According to hybrid DFT (HSE06), PbCdSeTe [#160] has a calculated bandgap energy of 0.50 eV.
According to AM05, rhombohedral perovskite LaNiO₃ has a DOS within ~0.2 eV of EF of 0.455 states/eV per atom.
At the rigid-ion Morse (force field) level, quartz (silica) [#154] shows an average volume per atom of 12.7 Å³ per atom. When it is measured, the volume is 12.54 Å³/atom (diffraction).
At the CHGNet 0.3.0 (machine-learned potential) level, δ-tungsten mononitride (under biaxial strain of -1.5% in the (112̄0) plane, other dimensions fixed) (remark: without LO-TO splitting) shows an ω_max(Γ) of 304 cm-1.